Calculated properties

rev-vdW-DF2 predicts that Nb$_3$S$_4$Se$_2$ in P3m1 has a mean atomic volume of 20.7 A^3/atom. HSE06 hybrid DFT predicts that TiGd$_3$O in P$\bar{4}$m2 (fixed Gd$_3$ZrO cell) (remark: doubtful) has a total magnetic moment per atom of 0.00 μB per atom. PET-OMat-S (machine-learned potential) gives WMo6 in C2/m (-0.8% biaxial strain in the (001) plane) an elastic strain energy of 2.475 meV/atom and a mean in-plane stress σ$_∥$ (positive = tensile) of -3.157 GPa. rVV10 predicts that C14H12Cl6Si2 in P-1 (remark: doubtful: the cell isn't fully relaxed) has a mean atomic volume of 13.0 A^3/atom. When it is measured, the volume is 13.78 Å³/atom (293 K, diffraction). DFT (PBEsol) predicts that Ru$_2$La$_3$Ge$_3$ in C2/m has a mean atomic volume of 22.5 A^3/atom. vdW-DF3-opt2 gives C$_{16}$H$_{10}$ZnN$_4$O$_2$ in P$\bar{1}$ (at 1 gigapascals) a directionally averaged hole effective mass (harmonic mean) of 1.987 m_0. PET-OMat-S (machine-learned potential) predicts that InKCs$_2$F$_6$ in Fm$\bar{3}$m (fixed Cs$_2$KNiF$_6$ cell) has a v$_L$ (polycrystal) of 4.101 km/s, an aggregate shear-wave velocity V$_S$ of 2.071 km/s and a Debye temperature from elastic constants of 259.2 K. r2SCAN meta-GGA predicts that Ag$_2$Y$_3$La in P4/mmm has an a-axis length of 3.625 angstrom, a c-axis lattice parameter of 12.69 angstrom, a D$_{calc}$ of 6.185 g/cm3, a mean nearest-neighbour distance of 3.205 angstrom, a minimum first-shell coordination distance d$_{min}$ of Y of 3.112 angstrom and a distance from yttrium to the furthest atom in its first coordination sphere of 3.155 angstrom.